First-principles data

TaRu in P4/mmm, #123
functional: PET-OMat-S (machine-learned potential)
volume per atom: 16.0 Å3/atom
measured: volume = 15.79 Å³/atom (diffraction)

NbSSe in R3m
functional: PBE+D3(BJ)
ΔHf: -1.01 eV/atom

AlGa3B4N4P4 in P-6m2, #187, ε_biax = +1% in the (0001) plane
functional: optB88-vdW
hole conductivity effective mass (directional harmonic mean): 0.262 mₑ

Cd2Sc2AlGaO8 in Pm
functional: DFT-PBEsol
density: 5.314 g cm⁻³
average nearest-neighbor distance: 1.986 Å
lattice parameter a: 5.740 Å
length of lattice vector b: 3.313 Å
unit-cell parameter c: 9.068 Å
β angle of the conventional unit cell: 102.2 degrees

ZrTi4N5 in C2/m, #12, -2% uniaxial strain parallel to [010]
functional: DFT-PBEsol
electronic DOS in a window of about ±0.2 eV centered on the Fermi energy: 0.394 states/eV per atom
E(ε) − E(0): 5.494 meV per atom
longitudinal stress in uniaxial tension (+) or compression (−): -9.030 GPa

Pb2Si in Imm2
functional: DFT-PBEsol
electronic DOS in a window of about ±0.2 eV centered on the Fermi energy: 0.187 states/eV per atom

TaMo in Pm-3m, #221, [001], [110] shear strain component = +1.8%
functional: EAM (force field)
E(ε) − E(0): 1.674 meV per atom
shearing stress (τ): 1.784 GPa

Mg2TiSiO6 in R3, +2% uniaxial strain along [0001]
functional: MACE-MPA-0 (machine-learned potential)
E(ε) − E(0): 2.953 meV per atom
longitudinal stress in uniaxial tension (+) or compression (−): 4.770 GPa